compound & space group & case & theory & remark & result & experiment \\
\hline
MoCl3 & P63/mcm & - & r2SCAN+U+rVV10 & - & maximum atomic magnetic moment μ$_{max}$ 2.09 μ_B; saturation magnetisation μ_0M_s 0.00 T; FM stabilisation energy against the most favourable competing order -144 meV per magnetic atom & - \\
K$_{2}$CrF$_{6}$ (potassium hexafluorochromate(IV)) & I4/mmm, #139 & - & r2SCAN+rVV10 & - & volume 14.4 Å³ per atom & - \\
VP$_{2}$O$_{7}$ & Fdd2, #43 & - & PBE & - & maximum atomic magnetic moment μ$_{max}$ 0.66 μ_B; saturation magnetisation μ_0M_s 0.00 T; FM stabilisation energy against the most favourable competing order -1 meV per magnetic atom & - \\
LuNi$_{2}$RhB$_{2}$ & Imma, #74 & - & r²SCAN & - & shear modulus 122 GPa; Young's modulus E 310 GPa & - \\
K$_{2}$CoO$_{3}$ & Cmcm, #63 & - & r²SCAN & - & volume 19.9 Å³ per atom & - \\
MgZr$_{3}$Te$_{6}$ & R$\bar{3}$, #148 & - & r²SCAN & - & calculated density 6.00 g/cm³; energy above the lowest-energy combination of other phases 21 meV atom⁻¹; cohesive energy per atom 4.29 eV atom⁻¹; Fermi-level density of states 0.46 per eV per atom & - \\
Sn$_{3}$Br$_{2}$Cl$_{4}$ & Amm2, #38 & - & HSE06 & - & calculated smallest direct gap 3.47 eV; bandgap calculated with spin–orbit coupling (SOC) 3.29 eV & - \\
MnCoSi & P-62m & transition: Curie & PBE disordered spins, mean field & - & mean-field T$_{C}$ from the disordered local moment (DLM) state 488 K & - \\
Cs$_{2}$OsO$_{4}$F$_{2}$ & Imm2, #44 & - & r2SCAN+rVV10 & - & magnetic moment per atom 0.00 μ_B/atom & - \\
Tl$_{2}$CdGeSe$_{4}$ & I$\bar{4}$2m, #121 & - & r²SCAN & - & volume 27.9 Å³ per atom & - \\
Th$_{3}$As$_{4}$ & I$\bar{4}$3d, #220 & gap: HSE06, wavelength: 589, thickness: 500 & r2SCAN with independent particles and HSE06's gap, where absorption reaches 1 per μm & by direct transitions alone, 0.24 eV above the indirect gap & optical absorption edge taken at α = 1 μm⁻¹ 0.85 eV & - \\
stannite CZTSe & - & - & r²SCAN & - & formation energy per atom -0.47 eV atom⁻¹ & Cu2ZnSnSe4 (I-4): formation enthalpy -392 kJ/mol (calorimetry of direct synthesis from the elements) \\
MnRhAs & F$\bar{4}$3m, #216 & - & PBE & - & maximum atomic magnetic moment μ$_{max}$ 3.23 μ_B; saturation magnetisation μ_0M_s 0.72 T; modulus of the electron spin polarization P(E$_{F}$) 65 %; FM stabilisation energy against the most favourable competing order 87 meV per magnetic atom & MnRhAs (hexagonal Fe2P-type, P-62m): ordered moment 3.55 μB (for Mn, 6 K, neutron diffraction) \\
Mn$_{3}$ScO$_{5}$H & C2/m, #12 & - & r2SCAN+rVV10 & - & formation energy per atom -2.27 eV atom⁻¹ & - \\
B$_{2}$Te$_{2}$O$_{7}$ & C2, #5 & - & r²SCAN & - & calculated density 4.87 g/cm³; energy above the lowest-energy combination of other phases 3 meV atom⁻¹; cohesive energy per atom 5.08 eV atom⁻¹ & - \\
TiVO4 & P212121 & - & HSE06 & - & magnetic moment per atom 0.17 μ_B/atom & - \\
CsAgH2 & Immm & - & r²SCAN & - & calculated bandgap 2.17 eV & - \\
Nb$_{2}$ZnC & P6$_{3}$/mmc, #194 & - & r²SCAN & - & formation energy per atom -0.43 eV atom⁻¹ & - \\
MgMnTe$_{2}$ & P4/nmm, #129 & - & r²SCAN & - & calculated bandgap 1.02 eV & - \\
MnRh$_{2}$S$_{4}$ & Fd$\bar{3}$m, #227 & - & r²SCAN & - & magnetic moment per atom 0.00 μ_B/atom & - \\
Li$_{2}$TiO$_{3}$ (lithium metatitanate) & Immm, #71 & - & r²SCAN & - & calculated density 3.56 g/cm³; energy above the lowest-energy combination of other phases 19 meV atom⁻¹; cohesive energy per atom 5.58 eV atom⁻¹ & Li2TiO3 (C2/c): density 3.42 g/cm³ \\
LiCdAlP$_{2}$ & P$\bar{4}$m2, #115 & - & r2SCAN+rVV10 & - & calculated density 3.63 g/cm³; energy above the lowest-energy combination of other phases 101 meV atom⁻¹; cohesive energy per atom 3.28 eV atom⁻¹ & - \\
HgSnPo & P4/nmm & - & r2SCAN+rVV10 & - & calculated density 9.38 g/cm³; cohesive energy per atom 2.28 eV atom⁻¹; Fermi-level density of states 0.099 per eV per atom & - \\
α-YSF & P4/nmm & - & GW (G0W0 from r2SCAN) & - & calculated bandgap 2.95 eV & - \\